* AuAg3Te2 [R32]: PET-OMat-S (machine-learned potential) (remark: without LO-TO splitting) highest zone-center phonon frequency 192 cm⁻¹
* Al3InP4 [Cm]: DFT (LDA) (remark: doubtful: it includes the strain energy of another functional's geometry) energy of mixing from InP and AlP in the P63mc structure 12.98 meV/atom
* Ru2CuAl3 [P4/mmm]: DFT-PBEsol bulk modulus 183 GPa
* PtAu$_{2}$Zn intermetallic [P4/mmm]: hybrid DFT (HSE06) bulk modulus 169 GPa
* ordered GaAs$_{0.2}$Sb$_{0.8}$ [Imm2]: PET-OMAD-S+D3(BJ) (machine-learned potential) volume 26.3 Å³ per atom
* ordered Mg$_{0.5}$Zn$_{0.5}$S [Pna2$_{1}$], -0.5% (001) biaxial strain: HISS calculated band gap 4.59 eV
* ordered Hf$_{0.25}$Zr$_{0.75}$C [Cmmm]: hybrid DFT (HSE06) formation energy -1.02 eV per atom
* Na4AuBr2Cl [P2/m]: DFT (LDA) volume 23.4 Å³ per atom
* BaMg$_{2}$AgIn intermetallic [I4mm]: SOGGA formation energy -0.22 eV per atom
* ordered Hg$_{0.5}$Zn$_{0.5}$S [I$\bar{4}$2d]: DFT-PBEsol hole mass (harmonic mean over directions) 0.210 m_e, shear modulus (Hill average) 24.06 GPa, Young's modulus (Hill average) 64.70 GPa, elastic constant C11 89.10 GPa, elastic constant C12 60.67 GPa, elastic constant C13 59.55 GPa
* Hg$_{2}$ZnSSe$_{2}$ [Imm2]: DFT (r2SCAN) lowest optical phonon at the zone centre (negative if imaginary) 19.96 cm⁻¹
* InS [Pnnm], -1.6% biaxial strain in the (001) plane: hybrid DFT (HSE06) (remark: doubtful: the result may owe much to the strain of another method's geometry) calculated smallest direct gap 2.462 eV [expt.: unstrained InS (orthorhombic, Pnnm): smallest direct gap 2.58 eV (single crystal, 10 K, optical absorption)]
* Ba$_{2}$Sr$_{3}$LaCa$_{6}$ intermetallic [I4mm]: DFT-PBEsol (remark: doubtful: the cell and its end members may not have kept one structure) energy of mixing from BaSr2Ca3 and BaLa2Ca3 in the P4/mmm structure 10.32 meV/atom
* nickel zirconium oxide (NiZrO$_{3}$) [R$\bar{3}$]: hybrid DFT (HSE06) volume 11.4 Å³ per atom
* K3O4Cl [I4/mmm]: DFT-PBEsol bulk modulus 22 GPa
* NaMgSb [P4/nmm]: PET-OMat-S (machine-learned potential) volume 28.0 Å³ per atom [expt.: volume 27.57 Å³/atom (diffraction)]
* CuAu-ordered Ga$_{0.5}$Al$_{0.5}$N [P$\bar{4}$m2], 2.5 GPa: DFT (r2SCAN) change in volume -1.193 %
* cesium lutetium scandium fluoride (CsLuScF$_{7}$) [Amm2]: DFT (r2SCAN) highest zone-centre vibration of the computed cell 516.7 cm⁻¹, energy of mixing from CsSc2F7 and CsLu2F7 in the Cmmm structure 6.910 meV/atom
* InAsO4 [I41/a]: DFT (LDA) (remark: doubtful) hole mass (harmonic mean over directions) 2.671 m_e
* Rb$_{2}$SeCl$_{4}$IBr [I4mm]: DFT (r2SCAN) (remark: without LO-TO splitting) highest zone-center phonon frequency 264 cm⁻¹
* MgYIr2Ga2 [P-3m1]: hybrid DFT (HSE06) calculated band gap 0.00 eV
* ordered ZnS$_{0.6}$Te$_{0.4}$ [C2]: DD-r2SCANH+SOC calculated band gap 2.84 eV
* MgLaScZrO [Pmmm]: SOGGA11 volume 20.5 Å³ per atom
* silver thallium iodide (AgTlI$_{2}$) [I4/mcm], 2 GPa: optPBE-vdW volume 32.6 Å³ per atom [expt.: AgTlI2 (I4/mcm) at ambient pressure: volume 33.30 Å³/atom (diffraction)]
* Y$_{3}$SeS$_{2}$ [P$\bar{3}$m1]: DFT (r2SCAN) resistivity from phonons at 300 K (in the basal plane) 37.86 μΩ cm, resistivity from phonons at 300 K (along c) 39.96 μΩ cm, electron-phonon coupling constant λ 0.784, electrons' mean free path at 300 K 3.544 nm
* Lu$_{2}$Cu$_{2}$S$_{2}$TeSe [Cm]: DFT-PBEsol transverse speed of sound in a polycrystal 2.033 km/s, elastic Debye temperature 243.1 K
* InAlAsBi [P222$_{1}$]: DFT (LDA) shear modulus (Hill average) 23.58 GPa, Young's modulus (Hill average) 61.42 GPa, Poisson's ratio (Hill average) 0.302, longitudinal speed of sound in a polycrystal 3.709 km/s, transverse speed of sound in a polycrystal 1.974 km/s, elastic Debye temperature 213.3 K
* AuCuGaAl [Cmme]: DFT-PBEsol bulk modulus 103 GPa
* strontium gold arsenide (SrAuAs) [P6$_{3}$/mmc]: DFT-PBEsol formation energy -0.93 eV per atom
* ZnSnSb2 [R3m]: hybrid DFT (HSE06) volume 31.7 Å³ per atom
* lithium strontium arsenide (LiSrAs) [P4/nmm]: AFQMC cohesive energy 3.240 eV/atom
* Sc6InYN8 [R3m]: DFT-PBEsol calculated band gap 0.15 eV